| crystal | symmetry | case | theory | remark | calculated bandgap [eV] | experiment |
|---|---|---|---|---|---|---|
| Ca$_5$La$_6$PdGa$_{18}$O$_6$S$_{36}$ | P1, triclinic | - | HSE06 hybrid DFT | - | 2.58 | - |
| MgS$_2$O$_7$ | Pa-3, cubic | - | DD-RSH-CAM | - | 11.12 | - |
| Li2CaMg2HfN4 | P-3m1 | - | HSE06 hybrid DFT | - | 1.99 | - |
| SnO(SO$_4$) | Pnma, orthorhombic | start: r²SCAN | GW (G₀W₀@r²SCAN) | - | 5.63 | - |
| Mg$_2$GeO$_4$ | Pnma, orthorhombic | - | HSE06 hybrid DFT | - | 5.48 | Mg2GeO4 (spinel, Fd-3m): optical gap = 5.1 eV (film, spectroscopic ellipsometry) |
| FrMgSb (francium magnesium antimonide) | Pnma, orthorhombic | - | HSE06 hybrid DFT | - | 1.49 | - |
| Li2PbMgSn2O8 | P43212 | - | HSE06 hybrid DFT | - | 3.48 | - |
| Mg$_5$InAl$_9$Te$_{20}$ (magnesium indium aluminum telluride) | I-4, tetragonal | - | r²SCAN+rVV10 | - | 1.97 | - |
| TlCu$_4$Au$_3$O$_{12}$ (thallium copper gold oxide) | Im-3, cubic | - | r2SCAN meta-GGA | - | 0.33 | - |
| MgGa$_2$Te$_4$ (magnesium gallium telluride) | R-3m, rhombohedral | - | HSE06 hybrid DFT | - | 0.63 | - |
| KBa2La2(BO3)3Te | C2221 | - | HSE06 hybrid DFT | - | 3.81 | - |
| cubic Nd$_2$O$_3$ | - | - | r²SCAN0 | 4f levels left out | 6.13 | Nd2O3 (C-form, Ia-3): optical gap = 4.0 eV (film, 298 K, UV absorption edge) |
| RbNb$_3$Mo$_2$O$_{14}$ (rubidium niobium molybdenum oxide) | R-3m, rhombohedral | - | HSE06 hybrid DFT | - | 3.64 | - |
| Ca$_3$GeTe$_4$ | R3m, rhombohedral | - | r²SCAN+rVV10 | - | 1.26 | - |
| chalcopyrite InAlAs$_2$ | I-42d, tetragonal | - | HSE06 hybrid DFT | - | 1.57 | - |
| InTe (indium telluride) | R3m, rhombohedral | - | r2SCAN meta-GGA | - | 0.83 | InTe (tetragonal TlSe-type, I4/mcm): band gap = 0.4 eV (77 K, scanning tunnelling spectroscopy) |
| MgRe$_2$N$_4$ (magnesium rhenium nitride) | Pnnm, orthorhombic | - | HSE06 hybrid DFT | - | 0.87 | - |
| CsSc3Ta2W2O16 | P2/c | - | HSE06 hybrid DFT | - | 4.95 | - |
| HoGaO$_3$ (holmium gallium oxide) | P6$_3$cm, hexagonal | - | HSE06 hybrid DFT | 4f levels left out | 4.72 | - |
| Mo3Co2Cu3 | P2/m | - | r2SCAN meta-GGA | - | 0.00 | - |
| KTlI4 | I4mm | - | G0W0 with spin-orbit coupling | - | 2.56 | - |
| Na2CN2 | C2/m | - | HSE06 hybrid DFT | - | 4.53 | - |
| GaVO$_4$ (gallium vanadium oxide) | P3$_1$21, trigonal | - | G0W0 with spin-orbit coupling | - | 6.04 | - |
| SrSeO$_4$ | P2$_1$/c, monoclinic | - | HSE06 hybrid DFT | - | 5.97 | - |